DFT results

B3LYP gives orthorhombic Ti₁₅ScNaO₃₂ (Pmm2) a computed bandgap of 4.81 eV.
DFT-r2SCAN predicts that Sc2Ni2GeTe (I-42d) has a K0 of 112 GPa.
r2SCAN+U gives orthorhombic NiK₂O₃ (Cmcm) a Js of 0.00 T.
r2SCAN+U predicts that NiPdO3 (R3c) has a crystal density of 6.91 g/cc.
r2SCAN+rVV10 predicts that trigonal GaInPtCa₂As₃ (P3m1) has a shear modulus of elasticity of 33 GPa and an elastic modulus of 84 GPa.
DFT-HSE06 predicts that tetragonal Be₂CuBS₄ (P4̄2m) (temperature: 300) has a c-axis lattice thermal conductivity at 300 K from the Boltzmann transport equation with HSE06 of 21.20 W/mK.
G0W0 with spin-orbit coupling gives rhombohedral SrS₂O₆ (R3̄) a computed bandgap of 8.49 eV.
G0W0@r2SCAN gives orthorhombic SnIn₄Cd (Cmmm) (start: r²SCAN) a G0W0 electron lifetime at 2 eV of 10.6 fs, an inelastic mean free path (IMFP) of 2 eV electrons from G₀W₀ of 14.0 nm, a hot-hole lifetime at 2 eV (G0W0) of 10.2 fs, a hole IMFP at 2 eV (G0W0) of 12.0 nm and an inelastic mean free path (IMFP) of 5 eV electrons from G₀W₀ of 2.9 nm.
As measured, CuFeO2 (R-3m) has a band gap of 1.15 eV (optical). DFT-HSE06 predicts that delafossite CuFeO2 (R-3m) has a computed bandgap of 1.93 eV.
DFT-HSE06 predicts that BaB4O7 (Pnma) has a computed direct band gap of 8.54 eV.
DFT-r2SCAN gives Ca16Zr6TiSn9N32 (C2/m) a formation energy per atom of -1.06 eV/atom.
DFT-r2SCAN predicts that tetragonal BiAg₂Li₃NaSb (P4̄m2) has a crystal density of 6.20 g/cc, a decomposition energy ΔEd (compound minus competing phases) of 43 meV atom⁻¹, a cohesive energy of the solid of 2.47 eV/atom and an electronic density of states at the Fermi level N(EF) of 0.00 per eV per atom.
r2SCAN+rVV10 gives monoclinic ScBr₂Cl (C2/m) a K0 of 21 GPa.
DFT-r2SCAN gives monoclinic Na₁₂Si₃N₈ (C2) a net magnetic moment μ of 0.00 μ_B/atom.
BSE on r2SCAN predicts that (NF3)2·HF (C2) has a N K-edge linear dichroism of 24.42 Mb and a BSE core-exciton binding energy of the first N K-edge peak of 8.9 eV.
r2SCAN's bands fitted to HSE06's (with spin-orbit coupling) predicts that orthorhombic ordered GeAs₁.₅P₀.₅ (Pmm2) (temperature: 900, bands: hse06, carriers: holes, doping: 19) has a HSE06 band gap of the underlying bands, including spin–orbit coupling of 1.58 eV.
r2SCAN+rVV10 gives Ge10Te3 (Im-3) a formation energy per atom of 0.00 eV/atom.
DFT-r2SCAN predicts that tetragonal HgSr₄Si (I4mm) (remark: the magnetic order is undecided) has a maximum magnetic moment on an individual atom of 0.06 Bohr magnetons, a Js of 0.04 T and an abs(P(EF)) of 28 %.
Boltzmann equation in r2SCAN, with Au's mass set to 63.5 predicts that tetragonal TaAuLi₂Te₄ (P4̄2m) (temperature: 300, mass of: Au, mass: 63.5) has a r2SCAN Boltzmann-transport lattice thermal conductivity κ_lat at 300 K, averaged over x, y and z, with the mass of one element artificially changed of 2.33 W/mK, a maximum directional κL at 300 K from the r2SCAN phonon Boltzmann transport equation with one element's mass modified of 3.83 W/mK, a lowest directional κL at 300 K (r2SCAN, phonon BTE, mass of one element altered) of 1.58 W/mK, a κL,max/κL,min at 300 K (r²SCAN, BTE, mass of one element modified) of 2.42, a direction-averaged κL at 300 K without isotope scattering (r2SCAN phonon BTE, modified atomic mass for one element) of 2.35 W/mK and an average frequency-normalised phonon broadening at 300 K from Boltzmann transport in r2SCAN with a modified mass for one element of 3.19 %.
r2SCAN's bands fitted to HSE06's (with spin-orbit coupling) gives rhombohedral SbAsTe₃ (R3m) (temperature: 600, bands: hse06, carriers: holes, doping: 19) a HSE06 band gap of the underlying bands, including spin–orbit coupling of 0.14 eV.
DFT-HSE06 gives tetragonal CuNaTe (P4/nmm) a net magnetic moment μ of 0.00 μ_B/atom.
DFT-r2SCAN predicts that a (110)-oriented orthorhombic AlTaHf₂ surface (Cmcm) has a γ_surf of 1.96 J/m2.
DFT-r2SCAN predicts that trigonal CdCuTlSiS₄ (P3₁) has a shear modulus of elasticity of 25 GPa and an elastic modulus of 65 GPa.
DFT-r2SCAN gives the (113) surface of CaPb5 (P4/mmm) a vacuum work function of 3.65 eV.
DFT-r2SCAN gives orthorhombic ZnSeS₂ (Ama2) a shear modulus of elasticity of 13 GPa and an elastic modulus of 35 GPa.
r2SCAN+U predicts that FeGaF6 (R-3) (temperature: 300) (remark: without scattering by spins) has a largest principal value of the r2SCAN+U BTE lattice thermal conductivity tensor at 300 K of 11.31 W/mK, an orientation-averaged κph at 300 K with all elements monoisotopic (Boltzmann transport, r2SCAN with a Hubbard U correction) of 8.89 W/mK, a r2SCAN+U phonon thermal conductivity in the a direction at 300 K from Boltzmann transport theory of 7.66 W/mK, a r2SCAN+U phonon thermal conductivity in the b direction at 300 K from the Boltzmann transport equation of 7.66 W/mK and a lattice thermal conductivity along the c axis at 300 K (BTE, r2SCAN+U) of 11.31 W/mK.
DFT-r2SCAN predicts that orthorhombic V₃Mg₃BaTlO₁₂ (Imma) has a K0 of 88 GPa.
derived from AMSET without the carriers' screening of phonons (r2SCAN's bands fitted to HSE06's, with spin-orbit coupling), and from the phonons' Boltzmann equation (r2SCAN) gives half-Heusler TiCoSb (F-43m) a figure of merit zT at 900 K and optimal hole doping, with κl scaled from its 300 K value of 0.56.
r2SCAN+rVV10 gives tetragonal Hf₃AlS₆ (I4₁/amd) an average volume per atom of 20.4 A^3/atom.
DFT-r2SCAN gives MnFe3Ga (P21/m) a net magnetic moment μ of 2.22 μ_B/atom.
DFT-r2SCAN gives orthorhombic TaSn₃O₈ (Immm) (wavelength: 633, thickness: 10) a lowest plasma energy ħω_p over all polarisations of 0.92 eV, a second-largest principal plasma energy ħω_p as a fraction of the largest of 0.99, a reflectivity R(λ = 633 nm) of 8 %, a Q_LSP (−ε′/ε″) at 633 nm of 0.00, a L* colour parameter of 33 and an a* (+ red, − green) of 1.
an independent-particle absorption spectrum (r2SCAN+rVV10, shifted to HSE06's gap) gives monoclinic ZrScLi₂Sb₈O₁₅N (C2) (gap: HSE06, wavelength: 589, thickness: 500) a computed blueshift of the optical absorption onset from the electronic band gap of 0.22 eV, an optical constant n at 589 nm of 2.22 and a birefringence at 589 nm of 0.068.